Computed values

We ran hybrid DFT (HSE06) on GeO2 (space group I4/mcm) and found that its calculated lowest direct bandgap is 4.66 eV. In the lab, GeO2 (rutile, P42/mnm) shows a band gap of 4.68 eV (10 K, optical absorption).
When Cs2CrSnCl6 (cesium chromium tin chloride) (space group I4/mmm) is calculated with hybrid DFT (HSE06), the site magnetic moment (max.) is 3.48 μ_B, the net magnetization is 0.15 T and the ferromagnetic stabilization energy relative to the lowest competing magnetic order is -1 meV per magnetic atom.
When CuScSe2 (copper scandium selenide) (space group P3m1) is calculated with hybrid DFT (HSE06), the calculated lowest direct bandgap is 2.25 eV.
We ran DFT (r2SCAN) on Cs2HfCl6 (cesium hafnium chloride) (space group P-3m1) and found that its calculated lowest direct bandgap is 4.67 eV. Experiment gives Cs2HfCl6 (Fm-3m) an optical gap of 5.6 eV (powder, photoluminescence excitation maximum of the intrinsic 375 nm emission).